Calculated properties

compound	symmetry	case	experiment	functional	remark	result
MgCdZn2O4	P3m1	-	-	PBEsol	-	computed band gap 0.4 eV
CdHgSeTe	Pmm2	-	-	HSE06	-	computed smallest direct gap 0.211 eV
tetragonal CoNiSi$_{4}$	P4/mmm, tetragonal	+0.75% uniaxial strain parallel to [100]	-	GFN1-xTB (tight binding)	-	volume 14 Å³ per atom
tetragonal Cs$_{2}$CaSnBr$_{6}$	P4/mmm, tetragonal	at p = 2 GPa	-	HSE06@PBE	-	computed band gap 1.4 eV
body-centered cubic nickel	-	-	Ni (bcc, Im-3m): saturation moment per atom = 0.52 μB (film, grown on GaAs(100), thickness up to 3.5 nm)	r2SCAN	-	net magnetic moment 0.6 μB per atom
hexagonal ordered W$_{0.5}$Mo$_{0.5}$S$_{2}$	P-6m2, hexagonal	+0.5% uniaxial strain parallel to [0001]	unstrained W0.5Mo0.5S2 (alloy, P63/mmc): band gap = 1.4 eV (photoluminescence at ambient conditions)	GW (G0W0@LDA)	-	computed band gap 1.4 eV
Na3BiNi2O6	C2/m	-	ordered moment = 2.16 μB (for Ni, 2 K, saturation magnetisation per Ni above 8.3 T)	r2SCAN	-	largest spin moment on one atom 1.660 μB
monoclinic TiPtSe$_{4}$	P2/m, monoclinic	-	-	PBE+D3(BJ)	-	volume 21 Å³ per atom
rhombohedral Mn$_{2}$ZrTiO$_{6}$	R3, rhombohedral	-	-	SevenNet-l3i5 (machine-learned potential)	without LO-TO splitting	highest zone-center phonon frequency 631 cm⁻¹
cubic GaSi$_{3}$	Fm-3m, cubic	-	-	WC	doubtful	density of states within about 0.2 eV of the Fermi level 0.485 states/eV per atom; mean Fermi velocity 12.26 10⁵ m/s
PdGe2	I4/mcm	-	-	r2SCAN	doubtful: it includes the strain energy of another functional's geometry	formation energy -0.1 eV per atom
hexagonal NaSrP	P-62m, hexagonal	+1% (0001) biaxial strain	-	PBE	without LO-TO splitting	highest zone-center phonon frequency 233 cm⁻¹